Calculations on monoclinic Cu2GeSe3 in Cc with r2SCAN yield a lattice constant a of 6.784 Å, a lattice constant b of 11.82 Å, a lattice constant c of 6.828 Å, a density of 5.608 g/cm³, a mean distance to the nearest neighbour of 2.385 Å and a β of the conventional cell of 109.2 °. In experiments on Cu2GeSe3 (Cc), a = 6.77, b = 11.862, c = 6.771 Å (single crystal, 293 K, single-crystal X-ray diffraction, on the paper's own axes). In experiments on Cu2GeSe3 (tetragonal), the density is 5.57 g/cm³ (directly measured). With LDA, we obtain for rock-salt CdS in Fm-3m a lattice constant a of 5.340 Å. Experiment gives it a = 5.464 Å (powder).